First-principles data

manganese zinc arsenide (Mn2ZnAs2) (space group P-3m1, no. 164) by r2SCAN meta-GGA => atomic volume 19.5 Å^3/atom [observed: volume 19.13 Å³/atom (diffraction)]
calcium tetraborate (space group P2_1/c, no. 14) by r2SCANh => atomic volume 9.8 Å^3/atom
cubic perovskite cesium calcium chloride by HSE06+D3 => atomic volume 30.7 Å^3/atom
willemite (zinc silicate) by PET-OMATPES (a learned potential that was trained on r2SCAN), at its own relaxed structure and not DFT's => atomic volume 12.4 Å^3/atom [observed: volume 12.42 Å³/atom (diffraction)]
osmium sesquisilicide (space group Pbcn, no. 60) by BEEF-vdW => atomic volume 14.2 Å^3/atom [observed: volume 13.74 Å³/atom (diffraction)]
corundum-type vanadium trioxide by HSE06 hybrid DFT => atomic volume 10.1 Å^3/atom [observed: volume 9.88 Å³/atom (diffraction)]
hexagonal lanthanum(III) oxide by r2SCAN+D3 => atomic volume 16.3 Å^3/atom [observed: La2O3 (Ia-3): volume 18.62 Å³/atom (diffraction)]
rubidium copper vanadium sulfide (Rb2CuVS4) (space group Fddd, no. 70) by DFT (PBEsol) => atomic volume 25.8 Å^3/atom [observed: volume 26.55 Å³/atom (293 K, diffraction)]
cubic Laves phase HfV2 by DFT (PBEsol) => atomic volume 15.7 Å^3/atom [observed: volume 16.54 Å³/atom (diffraction)]
KBaB5O9 (space group P2_1/c, no. 14) by vdW-DF2 => atomic volume 12.9 Å^3/atom [observed: volume 12.29 Å³/atom (296 K, diffraction)]
CsCl-type HoRh by RPBE => atomic volume 20.4 Å^3/atom [observed: volume 19.26 Å³/atom (diffraction)]
carlinite (thallous sulfide) by DFT (PBEsol) => atomic volume 28.3 Å^3/atom [observed: volume 28.71 Å³/atom (diffraction)]
jacobsite (Mn ferrite) by HSEsol => atomic volume 10.7 Å^3/atom [observed: volume 10.96 Å³/atom (diffraction)]
sodium boride (NaB15) (space group Imma, no. 74) by revPBE+D3 => atomic volume 7.7 Å^3/atom [observed: volume 7.92 Å³/atom (diffraction)]
Ca10Ge16B6O51 (space group Pba2) by HSE06+D3 => atomic volume 11.1 Å^3/atom
RbSb (space group P212121) by r2SCANh => atomic volume 43.2 Å^3/atom [observed: volume 42.17 Å³/atom (diffraction)]
L12 ThRh3 by vdW-DF2 => atomic volume 19.5 Å^3/atom [observed: volume 17.82 Å³/atom (diffraction)]
sulvanite Cu3NbS4 (space group P-43m) by optB86b-vdW => atomic volume 20.3 Å^3/atom [observed: volume 20.80 Å³/atom (294 K, diffraction)]
braunite Mn7SiO12 by MS2 => atomic volume 10.3 Å^3/atom [observed: volume 10.38 Å³/atom (diffraction)]
Tl3PS4 (space group Pnma) by DFT (PBE) => atomic volume 29.5 Å^3/atom [observed: volume 26.53 Å³/atom (diffraction)]
NaI (space group Fm-3m) by r2SCAN-L => atomic volume 33.3 Å^3/atom [observed: volume 33.90 Å³/atom (diffraction)]
ottemannite tin sesquisulfide by PBE0 => atomic volume 25.2 Å^3/atom [observed: volume 23.28 Å³/atom (diffraction)]
SmPO4 (space group P21/c) by r2SCAN+rVV10 => atomic volume 11.7 Å^3/atom [observed: volume 11.85 Å³/atom (diffraction)]
LiAlSi2O6 (space group C2/c) by r2SCAN meta-GGA => atomic volume 9.7 Å^3/atom [observed: volume 9.73 Å³/atom (297 K, diffraction)]
NaCl-type thorium monocarbide by RPBE => atomic volume 19.4 Å^3/atom
praseodymium lutetium selenide (PrLuSe3) (space group Cmcm, no. 63) by r2SCAN+D4 => atomic volume 26.1 Å^3/atom [observed: volume 25.67 Å³/atom (193 K, diffraction)]
Nd4InSbS9 (space group P4_32_12, no. 96) by RPBE => atomic volume 25.6 Å^3/atom [observed: volume 23.53 Å³/atom (293 K, diffraction)]
L12 ZrRh3 by B3LYP => atomic volume 15.6 Å^3/atom [observed: volume 15.14 Å³/atom (diffraction)]
calcium aluminum niobium oxide (Ca2AlNbO6) (space group P2_1/c, no. 14) by revPBE+D3 => atomic volume 11.1 Å^3/atom
La3CuO2S3 (space group Pnma) by vdW-DF2 => atomic volume 21.0 Å^3/atom [observed: volume 19.20 Å³/atom (diffraction)]
CeAl2 (space group Fd-3m) by vdW-DF3-opt2 => atomic volume 20.7 Å^3/atom [observed: volume 21.74 Å³/atom (diffraction)]
orthorhombic perovskite terbium scandate by r2SCAN meta-GGA => atomic volume 12.3 Å^3/atom [observed: volume 12.39 Å³/atom (diffraction)]